Q: What does r2SCAN give for MgZr5 (R3m)?
A: The volume is 23.0 Å³/atom.

Task: estimate the r2SCAN result for MgAu2In (Fm-3m).
Answer: formation energy -0.41 eV per atom

Task: estimate the PBE result for VFeP (Pnma).
Answer: magnetic moment per atom 0.00 μ_B/atom

Task: estimate the r2SCAN result for CsCl-type zirconium cobalt.
Answer: formation energy -0.32 eV per atom
In the lab, ZrCo (Pm-3m) shows a formation enthalpy of -71.6 kJ/mol (298 K, direct synthesis calorimetry).

Q: What does PBE give for monoclinic double perovskite Lu2NiMnO6?
A: The formation energy is -2.43 eV per atom.

Task: estimate the PBEsol result for KCrPO4 (C2/c).
Answer: magnetic moment per atom 0.00 μ_B/atom

Q: What does PBE give for Cu2B2S3 (P31m)?
A: The calculated band gap Eg is 1.07 eV.

Q: What does r2SCAN give for MnFeCoRh (F-43m)?
A: The formation energy is -0.26 eV per atom.

Task: estimate the r2SCAN0 result for MgSiO2(OH)2 (Pm).
Answer: calculated band gap Eg 8.51 eV

Task: estimate the r2SCAN+U result for Ba2TiMoO6 (I4/mmm).
Answer: compression modulus 177 GPa

Task: estimate the r2SCAN result for InOs2O6 (P42/mnm).
Answer: current spin polarization P (maximized over direction) 0.0 %, maximum altermagnetic spin splitting 0.00 eV, average AM spin splitting 0.000 eV and energy gain of the most stable altermagnetic configuration over the lowest non-altermagnetic one -29.3 meV per magnetic atom

Q: What does r2SCAN+rVV10 give for Ba2SiSe4 (P21/m)?
A: The formation energy is -1.72 eV per atom.

Q: What does HSE06 with spin-orbit coupling give for Ag2PdCl4 (silver tetrachloropalladate) (C2/m)?
A: The difference between the direct and fundamental band gaps (HSE06+SOC) is 0.46 eV and the SOC-induced band gap narrowing (HSE06) is 0.00 eV.

Task: estimate the r2SCAN+D4 with independent particles and HSE06's gap, at long wavelengths result for rhombohedral perovskite BiAlO3 (gap: HSE06, wavelength: 589, thickness: 500).
Answer: independent-particle refractive index in the long-wavelength limit 2.30 and static birefringence Δn (IPA) 0.046

Task: estimate the r2SCAN+rVV10 result for CaMgBiI (P-3m1).
Answer: magnetic moment per atom 0.00 μ_B/atom

Task: estimate the PBE result for BaOs2Ge2 (I4/mmm).
Answer: magnetic moment per atom 0.00 μ_B/atom